Calculated properties

With r²SCAN+U+rVV10, we obtain for Ba2NiF6 (I4/mmm) a net magnetization of 0.0 μ_B/atom.
Calculations on Co2(SeO3)(TeO3) (R3, rhombohedral) with r²SCAN+U+rVV10 yield a net magnetization of 0.0 μ_B/atom.
Calculations on a Mo2Tc2C3(10-10) slab (P6_3/mmc, hexagonal) with PBEsol yield a workfunction of 4.9 eV.
With r2SCAN, we obtain for a SrNbON(21-30) slab (P6_3mc, hexagonal) a γ_surf of 1.1 J/m^2.
Calculations on Sr4Bi2O (I4mm, tetragonal) with r²SCAN+rVV10 yield a hydrogenic donor binding energy of 9.3 meV, an effective donor Bohr radius aD of 35.2 Å and an ε_static (point-charge screening) of 20.9.
With r2SCAN, we obtain for C15 NbCo2 a max. atomic moment of 1.60 μB, a magnetisation μ0M of 1.00 T, a Fermi-level spin polarization magnitude of 5 % and a ferromagnetic stabilization energy relative to the lowest competing magnetic order of 66 meV per magnetic atom.
With r2SCAN, we obtain for Fe3Ir13 (Amm2, orthorhombic) an elongation of the Wulff shape of 1, a Wulff shape flatness of 1, a ⟨γ⟩_Wulff of 2.46 J/m^2 and a nanoparticle formation energy (size 5 nm) of 0.220 eV/atom.
Calculations on La3GdW6O24 (P1, triclinic) with r2SCAN (remark: the magnetic order is undecided) yield a net magnetization of 0.2 μ_B/atom.
Calculations on Sc5Ti4N7 (C2/m, monoclinic) with r2SCAN yield a density of 4.47 g/cm^3, an energy above the convex hull of competing phases of 42 meV atom⁻¹, a cohesive energy (E_coh) of 6.39 eV/atom and a N(EF) of 0.36 per eV per atom.
Calculations on CuNiTe (P4/nmm) with r2SCAN yield a modulus of rigidity of 37 GPa and a Young modulus of 99 GPa.
With r²SCAN+rVV10, we obtain for AlGe2VO8 (Cmmm, orthorhombic) a net magnetization of 0.0 μ_B/atom.
Calculations on Zn5Se4F2 (I4_1/amd, tetragonal) with r²SCAN+rVV10 yield a ⟨γ⟩_Wulff of 0.69 J/m^2, a Wulff area fraction of the main facet family of 50 %, a Wulff shape flatness of 1, an elongation of the Wulff shape of 1.36, a sphericity of the Wulff shape of 0.87 and a nanoparticle formation energy (size 5 nm) of -1.169 eV/atom.
Calculations on the (110) surface of chalcopyrite CdSiAs2 (I-42d) with r²SCAN+rVV10 yield an ionization potential (IP) of 5.5 eV.
Calculations on Ba3Au2Se2 (I213) with r2SCAN yield a density of 6.95 g/cm^3, an energy above the convex hull of competing phases of 182 meV atom⁻¹ and a cohesive energy (E_coh) of 4.10 eV/atom.
Calculations on a cubic tetranickel nitride(111) slab with r2SCAN yield a γ_surf of 1.9 J/m^2.
With r²SCAN+U, we obtain for copper metavanadate (CuV2O6) (P-1, triclinic) a ΔHf of -2.0 eV/atom.
With HSE06, we obtain for Bi2Sb2TeSe5 (P2/m, monoclinic) a computed smallest direct band-gap energy Eg,dir of 0.71 eV.
With r2SCAN, we obtain for a ScTaGe(21-30) slab (P-62m, hexagonal) a γ_surf of 1.9 J/m^2.
When MoTe2 (P63/mmc) is measured, the bulk modulus is 39.4 GPa (by x-ray diffraction under pressure, on a powder). Calculations on hexagonal molybdenum ditelluride with r²SCAN+rVV10 yield a bulk modulus B of 40 GPa.
With r2SCAN, we obtain for lutetium oxycarbonate (Lu2O2(CO3)) (Cmcm, orthorhombic) an ε∞ (r2SCAN) of 3.55.
Calculations on Na3SbO (P2_1, monoclinic) with HSE06 yield a computed bandgap energy of 1.3 eV.
Measurements on SiO2 (C2/c) find a density of 2270 kg/m³, or 2.27 g/cm³ (α tridymite) and a cohesive energy of 1853.9 kJ/mol (coesite, 298 K, enthalpy of atomisation from thermochemical data). Calculations on coesite (silica) (C2/c, monoclinic) with r2SCAN yield a density of 2.90 g/cm^3, an energy above the convex hull of competing phases of 14 meV atom⁻¹ and a cohesive energy (E_coh) of 6.46 eV/atom.
Calculations on silicon diselenide (SiSe2) (P2_1/c, monoclinic) with r2SCAN yield a modulus of rigidity of 8 GPa and a Young modulus of 18 GPa.
Calculations on La2ThO3Te2 (P4/nmm) with r2SCAN yield a net magnetization of 0.0 μ_B/atom.
With r2SCAN, we obtain for Cu2CdSiSe4 (I-42m) a density of 5.41 g/cm^3, an energy above the convex hull of competing phases of -2 meV atom⁻¹ and a cohesive energy (E_coh) of 3.43 eV/atom.
Calculations on Cs3PS4 (Pnma, orthorhombic) with r2SCAN yield a ΔHf of -1.2 eV/atom.
Calculations on CuBe3AlO5 (R3m, rhombohedral) with r2SCAN yield a modulus of rigidity of 126 GPa and a Young modulus of 314 GPa.
Calculations on TaO(AsO4) (Pnma, orthorhombic) with HSE06 yield a computed bandgap energy of 4.8 eV.
With evGW0 from r²SCAN, we obtain for CsBiO(SO4) (P-1, triclinic) a lowest direct quasiparticle bandgap at the evGW₀ level of 6.83 eV.
Calculations on the (10-10) surface of Ge2TeO6 (P31m) with r²SCAN+D4 yield a γ_surf of 1.2 J/m^2.
With r2SCAN, we obtain for Au2GaAl3 (Pn-3m, cubic) a density of 8.28 g/cm^3, an energy above the convex hull of competing phases of 2 meV atom⁻¹, a cohesive energy (E_coh) of 3.83 eV/atom and a N(EF) of 0.29 per eV per atom.
With r2SCAN, we obtain for Fe5Al4O2N3 (P-4m2, tetragonal) a volume of 12 Å³ per atom.